Computed values

Within PBEsol+DMFT, tetragonal CaMnAsH in P4/nmm (pressure: 5 GPa) is found to have a largest lasting moment of a d shell in the paramagnet of 2.002 μB and a largest instantaneous moment of a d shell of 2.667 μB.
BaMgNH in P63mc was studied in DFT (LDA), where its volume equals 16.9 Å³ per atom.
trigonal Fe9Al2Pt in P-3m1 was studied in DFT (r2SCAN), where its volume equals 12.6 Å³ per atom.
Within DFT (r2SCAN), trigonal Tl2LiMnH6 in P-3m1 (pressure: 4 GPa) is found to have a largest spin moment on one atom of 1.655 μB and an orbital moment of the most magnetic element of -0.018 μB.
Within PET-OMat-S (machine-learned potential), monoclinic FePd4Mn4 in C2/m (remark: not the ground state) is found to have a volume of 14.7 Å³ per atom.
cubic Fe6AlSnC2 in Fm-3m was studied in PBEsol+DMFT, where its largest lasting moment of a d shell in the paramagnet equals 0.872 μB, its largest instantaneous moment of a d shell equals 1.922 μB and its mass enhancement of the quasiparticles equals 2.335.
L12 TiPt3 was studied in WC (remark: doubtful), where its density of states within about 0.2 eV of the Fermi level equals 0.471 states/eV per atom and its mean Fermi velocity equals 2.372 10⁵ m/s.
coesite (SiO2) in C2/c (-2.4% uniaxial strain along [001], other dimensions held) was studied in DFT (LDA) (remark: doubtful: a label or description may not fit the structure that was computed), where its calculated smallest direct gap equals 5.940 eV. When unstrained SiO2 (P42/mnm) is measured, the optical gap is 8.75 eV (single crystal, 290 K, optical absorption threshold).
Within hybrid DFT (HSE06), monoclinic Co2Ru4Ni6Cu3 in C2/m (ε_[010] = -2.25%, uniaxial) (remark: doubtful: the cells may be in different spin or electronic states, so their differences needn't come from the stated change) is found to have a net magnetic moment of 0.77 μB per atom.
hexagonal NiCu6Ge in P-6m2 (with the lattice vectors of PdCu6Ge) was studied in DFT (r2SCAN), where its density of states within about 0.2 eV of the Fermi level equals 0.359 states/eV per atom.
Within DFT-PBEsol, trigonal SrMnSO6 in P312 is found to have a volume of 11.6 Å³ per atom.
Within DFT (LDA), CdMnSe2 in Cm (+0.8% biaxial strain in the (001) plane) (remark: doubtful) is found to have a hole mass (harmonic mean over directions) of 0.339 m_e.
TiMoReS6 in P3m1 was studied in DFT (r2SCAN), where its net magnetic moment equals 0.08 μB per atom.
Within SevenNet-l3i5 (machine-learned potential), BaSc4O7 in Pmmn is found to have a formation energy of -3.35 eV per atom.
Within r2SCAN-L, tetragonal Au2WS4 in I-42m is found to have a calculated band gap of 0.80 eV.
Within SevenNet-0 (machine-learned potential), tetragonal SrRhHgGa2 in P4/mmm is found to have a volume of 25.3 Å³ per atom.